First-principles data

tetragonal TiMg in #129
functional: DFT (r2SCAN)
mean atomic volume: 19.4 A^3/atom

Hf3NbCN3 in Amm2
functional: DFT (r2SCAN)
D$_{calc}$: 12.20 g/cm³
mean NN distance: 2.232 angstrom
unit-cell parameter a: 3.200 angstrom
cell parameter along the b axis: 6.408 angstrom
c-axis length: 9.059 angstrom
average nearest-neighbor distance at the 6-coordinate Nb site: 2.285 angstrom

tetragonal Pb$_{4}$CdTe$_{5}$ in #139
functional: DFT (r2SCAN)
mean atomic volume: 33.7 A^3/atom

orthorhombic TaV$_{2}$W$_{2}$Mo in #38, at the lattice parameters of TaNb$_{2}$W$_{2}$Mo
functional: hybrid DFT (HSE06)
theoretical energy gap: 0.00 eV

monoclinic Ni$_{6}$Au$_{3}$Zn$_{2}$Cu in #12
functional: PET-OMat-S (machine-learned potential)
formation energy per atom: -0.05 eV/atom

Co5NiAl2 in I4/mmm
functional: r2SCAN+rVV10
mean atomic volume: 11.2 A^3/atom

CrGeN2 in P63/mmc
functional: PBEsol+DMFT
maximum dynamically screened moment of a d shell in the paramagnetic state: 0.355 μB
largest unscreened (instantaneous) d-shell local moment: 1.943 μB
mass enhancement factor: 1.388

tetragonal CoNiAg$_{4}$ in #123
functional: MACE-MPA-0 (machine-learned potential)
remark: without LO-TO splitting
top zone-centre optical mode: 182 1/cm

Al5N4As in I-4m2
functional: hybrid DFT (HSE06)
remark: without LO-TO splitting
top zone-centre optical mode: 765 1/cm

trigonal ZrPbPtS$_{6}$ in #156
functional: rVV10
K$_{0}$: 43 GPa

tetragonal Sc$_{2}$RuCo in #123
functional: DFT (PBEsol)
stiffness matrix element C13: 85.75 GPa
stiffness matrix element C33: 253.6 GPa
stiffness matrix element C44: 55.09 GPa
direction-averaged Drude plasma frequency: 5.208 eV
Drude ħω_p (ab-plane component): 5.156 eV
intraband plasma frequency ω$_{p}$ (E ∥ c): 5.312 eV

tetragonal HgCdC$_{4}$N$_{4}$S$_{4}$ in #82, uniaxial [100] strain of -3%
functional: DFT (PBEsol)
wavenumber of the lowest-lying optical phonon at the Brillouin zone centre (negative if imaginary): 29.96 1/cm
one-third of the trace of the high-frequency dielectric tensor: 3.410
directionally averaged long-wavelength refractive index: 1.847
measured: unstrained HgCdC4N4S4 (I-4): refractive index 1.792 (at 530 nm, along c, 300 K)

NaO2Cl in C2/c, -0.5% uniaxial strain along [001]
functional: DFT (r2SCAN)
unit-cell parameter a: 6.525 angstrom
cell parameter along the b axis: 6.385 angstrom
c-axis length: 6.398 angstrom
D$_{calc}$: 2.556 g/cm³
mean NN distance: 1.776 angstrom
minimum distance from Na to its nearest neighbors: 2.384 angstrom
measured: NaO2Cl (C2/c): b = 6.442 Å (diffraction, on the paper's own axes); unstrained NaO2Cl (C2/c): density 2.5 g/cm³

cubic CoIn$_{4}$ in #221
functional: PET-OMat-S (machine-learned potential)
remark: without LO-TO splitting
top zone-centre optical mode: 270 1/cm

monoclinic ZnAl$_{2}$SeS$_{3}$ in #8
functional: r2SCAN+D3(BJ)-ATM
one-third of the trace of the high-frequency dielectric tensor: 4.966
directionally averaged long-wavelength refractive index: 2.228

SiSbH in P3m1
functional: r2SCAN+D3(BJ)
formation energy per atom: 0.16 eV/atom